Calculated properties

Q: What does MACE-MPA-0 (machine-learned potential) give for W3Mo2Ru in Amm2, No. 38?
A: The bulk modulus B is 287 GPa.

Q: What does DFT (PBEsol) give for TiAl in Pmmm, No. 47?
A: The density of electronic states g(E) within roughly 0.2 eV on either side of the Fermi level is 0.958 states/eV per atom.

Q: What does HSE06@PBE give for an atomically thin sheet of In4TeSeS2 in Pm, No. 6 (1 layer)?
A: The calculated energy band gap is 1.88 eV.

Task: estimate the DFT (PBEsol) result for the (001) face of TiSe in Pnma, No. 62 (12.3 Å film).
Answer: density of electronic states g(E) within roughly 0.2 eV on either side of the Fermi level 1.113 states/eV per atom

Q: What does rigid-ion Morse (force field) give for theta-Al2O3?
A: The mean atomic volume is 8.9 Å^3/atom.
When it is measured, the volume is 9.37 Å³/atom (diffraction).

Task: estimate the LDA (VWN) result for ordered CdSe0.5S0.5 in P-4m2, No. 115 (remark: doubtful: it includes the strain energy of another functional's geometry).
Answer: alloy formation enthalpy from the F-43m parent compounds CdSe and CdS 5.800 meV atom⁻¹

Q: What does DFT (PBE) give for ordered Al0.5Ga1.5O3 in Cm, No. 8?
A: The alloy formation enthalpy from the C2/m parent compounds Al2O3 and Ga2O3 is 1.250 meV atom⁻¹.

Task: estimate the DFT (PBEsol) result for WSiC2 in P6_3mc, No. 186.
Answer: density of electronic states g(E) within roughly 0.2 eV on either side of the Fermi level 0.457 states/eV per atom